compound & space group & system & functional & calculated band gap [eV] & expt. \\
\hline
LiAl$_{2}$PS$_{2}$ & I$\bar{4}$m2, No. 119 & start: r²SCAN & GW (G₀W₀@r2SCAN) & 3.89 & - \\
Al2O3 & Cmc21 & - & DD-RSH-CAM & 8.93 & Al2O3 (phase not stated): band gap 8.7 eV (approximate value) \\
Mg$_{3}$SnGe$_{2}$S$_{6}$ & P$\bar{3}$m1, No. 164 & - & HSE06+D3 & 0.20 & - \\
Mg4Nb2O9 & P-3c1 & - & HSE06 & 5.27 & - \\
CsLuHgTe$_{3}$ & Cmcm, No. 63 & - & HSEsol & 1.61 & - \\
Bi2O3 & P63mc & - & r2SCANh & 2.58 & Bi2O3 (P21/c): band gap 2.9 eV \\
AlTi$_{4}$N$_{3}$ MAX phase & - & - & PBEsol & 0.00 & band gap 0 eV (a metal, no gap) \\
Sc$_{3}$Rh$_{4}$Al & R$\bar{3}$m, No. 166 & - & r2SCAN & 0.00 & - \\
BONH2 & P-1 & - & HSE06+D3 & 6.11 & - \\
NaInSn$_{3}$Ge$_{2}$ & P2$_{1}$2$_{1}$2, No. 18 & - & HSE06 & 0.42 & - \\
SbPS$_{4}$ & C2, No. 5 & - & DD-r2SCANH with spin-orbit coupling & 2.25 & - \\
LuNbO3 & P21 & - & HSE06 & 2.19 & - \\
Y7Ta3O18 & P-1 & - & r2SCANh & 4.34 & - \\
Rb$_{3}$Ag$_{2}$GaS$_{4}$ & Pna2$_{1}$, No. 33 & - & r2SCAN+rVV10 & 2.38 & - \\
TaRe & Pm$\bar{3}$m, No. 221 & - & r2SCAN+rVV10 & 0.00 & - \\
ordered In$_{0.75}$Al$_{0.25}$P & I$\bar{4}$2m, No. 121 & - & r2SCAN & 1.66 & In0.75Al0.25P (alloy, P63mc): band gap 2.05 eV (nanostructure, 300 K, cathodoluminescence) \\